## LaSb2 (I4/mmm)
r2SCAN+rVV10 results
mass density: 6.25 g/cm^3
decomposition energy ΔEd (compound minus competing phases): 199 meV/atom
cohesive energy: 4.12 eV atom⁻¹
electronic density of states at the Fermi level N(EF): 0.45 per eV per atom

## Ca3Mg4Si4 (Immm), (1 2 1) surface
PET-MAD (on structures that it relaxed, not DFT) results
Ea(H2(g) dissociative adsorption, MLIP//MLIP): 0.26 eV

## defect chalcopyrite CdAl2Te4, point defect H(i)
the study of a defect (r2SCAN, against HSE06's band edges) results
ΔEf of the defect at midgap under optimal growth conditions for its formation: 1.82 eV

## Ca2ZnSi2O7 (P-421m)
a hybrid's calculation of manganese's light (HSE06 ΔSCF on r2SCAN+U's structure, scaled to measurement) results
luminescence energy of divalent manganese: 2.37 eV

## testibiopalladite (PdSbTe), (2 1 0) surface
r2SCAN results
vacuum work function: 4.7 eV

## PtS6Cl2 (P21/c)
HSE06 results
computed smallest valence-to-conduction band separation at the same k-point: 2.85 eV

## TiRe4OsN2 (P-3m1), (10-11) surface
r2SCAN results
surface energy γ: 3.1 J/m2

## CeThAsTe2 (Cmcm)
r2SCAN results
remark: the magnetic order is undecided
highest magnetic moment on any atom: 1.04 Bohr magnetons
saturation magnetic polarisation Js: 0.00 T

## +1.5% strained Si surface made up of Cl-Si-Si-H dimers
r2SCAN ΔSCF with a full core hole results
Si(2p) core-electron binding energy shift at the right atom: 0.15 eV

## delafossite YCuO2 (R-3m)
DD-r2SCANH with spin-orbit coupling results
computed electronic band gap: 4.5 eV
observed: YCuO2 (phase not stated): optical gap = 3.5 eV

## BaPtGe (P213)
r2SCAN+rVV10 results
mass density: 8.72 g/cm^3
cohesive energy: 5.15 eV atom⁻¹
electronic density of states at the Fermi level N(EF): 0.20 per eV per atom

## L21 Rh2MnGe
r2SCAN results
mass density: 10.07 g/cm^3
decomposition energy ΔEd (compound minus competing phases): -15 meV/atom
cohesive energy: 5.08 eV atom⁻¹
electronic density of states at the Fermi level N(EF): 0.28 per eV per atom

## Ga2In2As3P system at a strain level of −2 percent
VASP (mBJ) results
log10 of the direct electron Auger coefficient Cn: -30.11 cm⁶/s
lower of the Γ–X and Γ–L valley separations: 0.320 eV

## S–Ge complex in the 8 µm Si layer doped at 3×10¹⁴ cm⁻³
VASP (PBE, one k-point) results
first defect level above the valence band maximum: 0.369 eV
position of the last level below the conduction band minimum (CBM): 0.447 eV
log₁₀ Jd: -16.4 A/cm²

## LaNiGeSi (Cmcm)
LDA results
ΔHf: -0.9 eV atom⁻¹

## Y3BiO4I4 (Pmm2)
PBEsol results
V/N: 24 Å^3/atom

## ZrNCl (P-3m1)
r2SCAN+D4 results
ΔHf: -2.2 eV atom⁻¹

## PrIrGe2 (Immm), (0 0 1) surface
r2SCAN results
Ead of C using r²SCAN: 2.41 eV

## PrMgGe (P4/nmm), (1 1 0) surface
r2SCAN results
surface energy γ: 1.0 J/m2

## MgTiO2 (P63/mmc)
HSE06 results
computed electronic band gap: 1.7 eV

## LaRh6Si4 (P-6m2)
r2SCAN results
mass density: 8.89 g/cm^3
decomposition energy ΔEd (compound minus competing phases): -26 meV/atom
cohesive energy: 6.05 eV atom⁻¹
electronic density of states at the Fermi level N(EF): 0.31 per eV per atom

## Y2O2Te (P-3m1)
r2SCAN results
V/N: 19 Å^3/atom

## Cu2GeI4 (C2/m)
optB86b-vdW results
V/N: 30 Å^3/atom

## ilmenite NaBiO3 (R-3)
r2SCAN results
mass density: 6.49 g/cm^3
decomposition energy ΔEd (compound minus competing phases): -20 meV/atom
cohesive energy: 3.65 eV atom⁻¹
observed: density = 6.5 g/cm³ (given as relative density)